At the r²SCAN level, Ta2NiIrP2 (space group P21/m) (4 + 4 superlattice) shows a density of 13.70 g/cm³, a mean distance to the nearest neighbour of 2.387 Å, a lattice constant a of 7.126 Å, a lattice constant b of 3.664 Å, a lattice constant c of 12.53 Å and a β of the conventional cell of 90.18 °.
According to HSE, BiLaLi2Se4 (space group P2/m) has a volume of 24.9 Å³ per atom.
According to r2SCAN-L, Co4PtNi (space group P6/mmm) has a density of states within about 0.4 eV of the Fermi level of 0.977 states/eV per atom, a spin polarisation near the Fermi level of -73.01 % and a largest spin moment on one atom of 1.817 μB.
At the GGA-PBEsol level, ZrCo2SiGe (space group Cmmm) (superlattice with a 1 + 1 repeat) shows a volume of 13.7 Å³ per atom.
At the PBEsol+DMFT level, Y2Fe2In (space group Cmmm) shows a largest lasting moment of a d shell in the paramagnet of 0.513 μB, a largest instantaneous moment of a d shell of 1.853 μB and a mass enhancement of the quasiparticles of 1.442.
According to r2SCAN+D3(BJ), KCsCAs2 (space group C2/m) (superlattice with a 2 + 2 repeat) (remark: doubtful) has an electron effective mass of 1.37 electron masses.
At the PET-OMat-S (machine-learned potential) level, InTlTi6N2 (space group P4/mmm) (superlattice with a 1 + 1 repeat) shows a shear modulus (Hill average) of 39.01 GPa, a Young's modulus (Hill average) of 107.0 GPa, a Poisson's ratio (Hill average) of 0.372, a longitudinal speed of sound in a polycrystal of 5.210 km/s, a transverse speed of sound in a polycrystal of 2.350 km/s and an elastic Debye temperature of 320.6 K.
At the MS0 level, an isolated sheet of Ga2Mg2S5 (2L, θ = 0°, S aligned over a deeper S atom) shows an ionization energy of 5.77 eV.
At the SevenNet-0 (machine-learned potential) level, Cu3TiHf (space group P21/m) (superlattice with a 2 + 2 repeat) shows a formation energy of -0.13 eV per atom.
At the r2SCAN+D3(BJ)-ATM level, Ag8InSbBi2 (space group P-4m2) (superlattice with a 2 + 2 repeat) shows a density of states within about 0.4 eV of the Fermi level of 0.303 states/eV per atom.
According to PET-MAD-S 1.6 (machine-learned potential), Mo2NbZrGe2 (space group Pmn21) has a volume of 16.8 Å³ per atom.
At the SevenNet-0 (machine-learned potential) level, Mo2ZnMnO8 (space group P2) (superlattice with a 1 + 1 repeat) shows an elastic Debye temperature of 333.6 K.
When InSe (phase not stated) is measured, the formation enthalpy is -28.2 kcal/mol, or -0.611 eV/atom (298 K, combustion calorimetry). At the GGA-PBEsol level, indium(II) selenide (InSe) (space group Pnnm) (remark: doubtful: it relaxed to a cell whose proportions differ from the given one's by over 8%) shows a formation energy of -0.47 eV per atom.
At the HSE level, CeSnO4 (space group P4/mmm) (1 + 1 superlattice) shows a computed band gap of 2.07 eV.
According to MS-B86bl, an isolated sheet of boron monoselenide (BSe) (2L, parallel, top-layer Se over bottom-layer B) has an electron affinity of 2.76 eV.
At the HSE12 level, Ni2Pd2Fe6CoMn (space group Pm) (superlattice with a 1 + 1 repeat) shows a density of states within about 0.4 eV of the Fermi level of 0.229 states/eV per atom, a spin polarisation near the Fermi level of -22.19 % and a largest spin moment on one atom of 3.809 μB.
According to HSE, AuCd-type PtMo has a formation energy of -0.37 eV per atom.
At the PET-OMat-S (machine-learned potential) level, Ru2CuAl3 (space group Cmmm) shows a shear modulus (Hill average) of 97.52 GPa, a Young's modulus (Hill average) of 245.4 GPa, a Poisson's ratio (Hill average) of 0.258, a longitudinal speed of sound in a polycrystal of 6.467 km/s, a transverse speed of sound in a polycrystal of 3.691 km/s and an elastic Debye temperature of 514.1 K.
At the r²SCAN level, CdZnPt4Ca4 (space group Pmmn) (superlattice with a 2 + 2 repeat) shows a density of states within about 0.4 eV of the Fermi level of 0.376 states/eV per atom.
Measurements on Bi2O3 (P-421c) find a volume of 16.88 Å³/atom (diffraction). According to BLYP, bismuth sesquioxide (Bi2O3) (space group P-3m1) has a volume of 16.7 Å³ per atom.
At the r²SCAN level, BiAgSrS3 (space group P21/m) (remark: doubtful) shows an electron effective mass of 0.37 electron masses.
At the PET-OMat-S (machine-learned potential) level, MoCrMg2N4 (space group P-3m1) (superlattice with a 2 + 2 repeat) shows a formation energy of -0.83 eV per atom.
At the r²SCAN level, CrVN (space group P-31m) (superlattice with a 2 + 2 repeat) shows a density of states within about 0.4 eV of the Fermi level of 0.875 states/eV per atom.
At the r²SCAN level, RhZr3Hf2 (space group R-3m) shows a formation energy of -0.22 eV per atom.